Crystal; Symmetry; System; Functional; Remark; ω_max(Γ) [cm^-1]; lab value
NiPd2Zn intermetallic; P4/mmm, No. 123; -; PBEsol; without LO-TO splitting; 242; -
Mo2Se3S; -; sheet; PET-MAD-S 1.6 (machine-learned potential); without LO-TO splitting; 398; -
zirconium hafnium silicide (ZrHfSi2); Pmc21, No. 26; -; MACE-MPA-0 (machine-learned potential); without LO-TO splitting; 355; -
B1 SrO; -; -; PBEsol; without LO-TO splitting; 206; highest zone-centre phonon = 224 cm⁻¹
Au3PdCu4Sn4; Amm2; -; SevenNet-l3i5 (machine-learned potential); without LO-TO splitting; 188; -
RbBrF6; R-3; on the lattice of CsBrF6; vdW-DF-C09; without LO-TO splitting; 518; unstrained RbBrF6 (R-3): highest zone-centre phonon = 564 cm⁻¹ (powder, Raman spectroscopy at room temperature)
cobalt zirconium silicide (Co2ZrSi2); I4/mmm, No. 139; -2.25% uniaxial strain parallel to [110]; PBEsol; without LO-TO splitting; 515; -
Mg6LuHf intermetallic; P-6m2, No. 187; -; PET-OMAD-S (machine-learned potential); without LO-TO splitting; 262; -
FeCo3PtNi3; P4mm; -; EAM (force field); without LO-TO splitting; 306; -
HfSeTe; -; sheet, +3.6% biaxial strain in its plane; PBE; without LO-TO splitting; 187; -
cadmium fluoride (CdF2); -; sheet; PBE; without LO-TO splitting; 306; -
HfGeSi2O8; I-4m2, No. 119; -; MACE-MPA-0 (machine-learned potential); without LO-TO splitting; 1053; -